According to r2SCAN+rVV10, La5GaSn2 (I4/mcm) has an atomic volume of 32.0 Å^3/atom.

According to r2SCAN+rVV10, LiBeBO₃ (P1̄) has an atomic volume of 8.3 Å^3/atom. Experiment gives it a volume of 8.54 Å³/atom (293 K, diffraction).

According to DFT (PBEsol), Ta₄GaC₂ (Cmcm) has an atomic volume of 13.5 Å^3/atom.

According to DFT (r2SCAN), BiO(NO₃) (Aem2) has an atomic volume of 13.6 Å^3/atom.

At the DFT (r2SCAN) level, RhCuBe2 (P4/mmm) shows an atomic volume of 10.1 Å^3/atom.

At the DFT (PBEsol) level, La₃AgSn₃ (C2/m) shows an atomic volume of 28.5 Å^3/atom.

At the DFT (r2SCAN) level, Zr₁₆BC₁₅ (Im3̄m) (non-spin-polarized) shows an atomic volume of 13.2 Å^3/atom.

At the hybrid DFT (HSE06) level, LaSnO (P4/nmm) shows an atomic volume of 23.3 Å^3/atom.

According to DFT (r2SCAN), TiGe64 (P-43m) has an atomic volume of 22.8 Å^3/atom.

At the r2SCAN+rVV10 level, m-GaTe shows an atomic volume of 30.4 Å^3/atom. In the lab, GaTe (C2/m) shows a volume of 29.94 Å³/atom (diffraction).

According to DFT (r2SCAN), TiV₂C₃ (C2/m) has an atomic volume of 9.3 Å^3/atom.

According to DFT (r2SCAN), Cd₁₅RhO₈Te₈ (C2) has an atomic volume of 23.5 Å^3/atom.

At the DFT (r2SCAN) level, TmBiO3 (R3c) shows an atomic volume of 15.3 Å^3/atom.

At the DFT (PBEsol) level, Sr₂V₅O₉ (P4/mmm) shows an atomic volume of 10.6 Å^3/atom.

At the r2SCANh level, CaZrN₂ (R3̄m) shows an atomic volume of 13.2 Å^3/atom.

According to DFT (r2SCAN), Sc₁₁Ga₂₀OsO₄₈ (P1) has an atomic volume of 10.7 Å^3/atom.

According to DFT (r2SCAN), AcPtAl (P2₁3) has an atomic volume of 25.7 Å^3/atom.

According to r2SCAN+rVV10, Sc₃AsTe₃ (P2₁/m) has an atomic volume of 26.7 Å^3/atom.

At the DFT (r2SCAN) level, Sm3TaO7 (C2221) shows an atomic volume of 14.2 Å^3/atom.

At the DFT (r2SCAN) level, In₃AsSe₆ (P1̄) shows an atomic volume of 28.3 Å^3/atom.

At the HSE06+D3 level, Zn2PN3 (Cmc21) shows an atomic volume of 10.2 Å^3/atom.

According to DFT (r2SCAN), Sr₂PbN₂ (P4₂/mbc) has an atomic volume of 20.8 Å^3/atom.

At the DFT (r2SCAN) level, Ti24Al8C32O (Cm) (no spin) shows an atomic volume of 10.0 Å^3/atom.

At the DFT (r2SCAN) level, BaFe₂Si₂ (I4/mmm) shows an atomic volume of 20.3 Å^3/atom.

At the DFT (r2SCAN) level, TiAlSi (Cmcm) (non-spin-polarized) shows an atomic volume of 14.9 Å^3/atom.

At the DFT (r2SCAN) level, ScZr₂Sn (P4/mmm) shows an atomic volume of 22.3 Å^3/atom.

At the rev-vdW-DF2 level, TbOBr (R3̄m) shows an atomic volume of 21.1 Å^3/atom.

At the r2SCAN+rVV10 level, CuSn (P2₁3) shows an atomic volume of 18.2 Å^3/atom. Experiment gives CuSn (P63/mmc) a volume of 19.33 Å³/atom (diffraction).

According to DFT (r2SCAN), Cu4Hg8Ga3NbS16 (I-4) has an atomic volume of 22.2 Å^3/atom.

At the DFT (r2SCAN) level, BaHgO₂ (R3̄m) shows an atomic volume of 23.9 Å^3/atom. When BaHgO2 (P6322) is measured, the volume is 20.59 Å³/atom (diffraction).

At the r2SCAN+rVV10 level, Ag₆ScF₁₂ (R3̄) shows an atomic volume of 14.4 Å^3/atom.

According to DFT (r2SCAN), Ta₁₈Al₆C₁₂O (P6̄2m) (non-spin-polarized) has an atomic volume of 12.9 Å^3/atom.